Computed values

Task: estimate the r2SCAN result for CoB (space group Pnma) (at 20 GPa).
Answer: average volume per atom 7.2 Å^3/atom
Experimentally, CoB (Pnma) at ambient pressure has a volume of 7.86 Å³/atom (diffraction).

Task: estimate the PBE result for rock-salt RbBr.
Answer: average volume per atom 43.2 Å^3/atom
In experiments on it, the volume is 40.65 Å³/atom (diffraction).

Task: estimate the PBEsol result for orthorhombic CuInOTe (space group Pmm2) (at 0.5 GPa).
Answer: average volume per atom 20.2 Å^3/atom

Q: What does PBE give for rhombohedral Zn<sub>3</sub>Mg<sub>2</sub>S<sub>4</sub>Se (space group R3m) (uniaxial strain ε = +4.5% along [11-20])?
A: The average volume per atom is 22.3 Å^3/atom.

Task: estimate the PBEsol result for tetragonal AlGa<sub>3</sub>As<sub>4</sub> (space group I-42m) (uniaxial strain ε = +1% along [100]).
Answer: average volume per atom 23.1 Å^3/atom

Task: estimate the LDA result for tetragonal VNa<sub>3</sub>O<sub>4</sub> (space group I-42m).
Answer: average volume per atom 14.0 Å^3/atom

Q: What does PBEsol give for tetragonal Cu<sub>2</sub>S (space group I4<sub>1</sub>/amd) (biaxial ε<sub>∥</sub> = +1.5%, (001) plane)?
A: The average volume per atom is 15.0 Å^3/atom.
When unstrained Cu2S (P43212) is measured, the volume is 15.02 Å³/atom (diffraction).

Q: What does rev-vdW-DF2 give for AsBN2 (space group R3m)?
A: The average volume per atom is 12.3 Å^3/atom.

Task: estimate the PBE result for trigonal HgPb<sub>2</sub>Se<sub>3</sub> (space group P-3m1) (at 6 GPa).
Answer: average volume per atom 25.4 Å^3/atom

Q: What does LDA give for 6H-CdI<sub>2</sub> (space group P3m1)?
A: The average volume per atom is 33.7 Å^3/atom.
Measurements on CdI2 (R-3m) find a volume of 35.47 Å³/atom (diffraction).

Task: estimate the SevenNet-l3i5 (machine-learned potential) result for rhombohedral Co<sub>3</sub>IrGeSi<sub>3</sub> (space group R3) (at 5 GPa).
Answer: average volume per atom 11.7 Å^3/atom

Q: What does SevenNet-l3i5 (machine-learned potential) give for tetragonal Au<sub>2</sub>CaSi<sub>2</sub> (space group I4/mmm)?
A: The average volume per atom is 19.3 Å^3/atom.
As measured, it has a volume of 18.70 Å³/atom (diffraction).

Q: What does SevenNet-0 (machine-learned potential) give for ilmenite FeTiO<sub>3</sub> (space group R-3) (uniaxial strain ε = +2% along [0001])?
A: The average volume per atom is 11.0 Å^3/atom.
In the lab, unstrained FeTiO3 (R-3) shows a volume of 10.53 Å³/atom (diffraction).

Q: What does r2SCAN+D4 give for Li6O2ClBr (space group P4/mmm) (+3.6% uniaxial strain along [001])?
A: The average volume per atom is 11.9 Å^3/atom.

Task: estimate the PBEsol result for CaTl2Si2 (space group P4mm) (-1% biaxial strain in the (110) plane).
Answer: average volume per atom 28.1 Å^3/atom

Task: estimate the PBE result for TmCo2As2 (space group P4/nmm).
Answer: average volume per atom 15.5 Å^3/atom

Task: estimate the PET-OMat-S (machine-learned potential) result for cubic ZrCaO<sub>3</sub> (space group Pm-3m) (at 1.5 GPa).
Answer: average volume per atom 14.0 Å^3/atom
In experiments on ZrCaO3 (Pm-3m) at ambient pressure, the volume is 12.99 Å³/atom (diffraction).

Q: What does PBEsol give for monoclinic Tl<sub>2</sub>N<sub>2</sub>O<sub>3</sub>S<sub>3</sub> (space group Pm)?
A: The average volume per atom is 19.6 Å^3/atom.

Q: What does MACE-MPA-0+D3(BJ) (machine-learned potential) give for rhombohedral AlGa<sub>3</sub>O<sub>6</sub> (space group R3) (uniaxial strain ε = +2.4% along [1-100])?
A: The average volume per atom is 9.6 Å^3/atom.

Task: estimate the PET-OMAD-S (machine-learned potential) result for SnSi3Ge4 (space group P3m1).
Answer: average volume per atom 23.0 Å^3/atom

Task: estimate the PET-OMat-S (machine-learned potential) result for hexagonal Ba (space group P6/mmm).
Answer: average volume per atom 62.6 Å^3/atom
Measurements on Ba (Im-3m) find a volume of 63.44 Å³/atom (300 K, diffraction).

Q: What does rev-vdW-DF2 give for rhombohedral AlSbSeTe<sub>2</sub> (space group R3m)?
A: The average volume per atom is 27.9 Å^3/atom.

Task: estimate the PBEsol result for tetragonal Cr<sub>2</sub>Cu<sub>2</sub>PAs (space group P4mm).
Answer: average volume per atom 12.8 Å^3/atom

Q: What does PBE give for monoclinic TiNbSiGe (space group Pm)?
A: The average volume per atom is 16.0 Å^3/atom.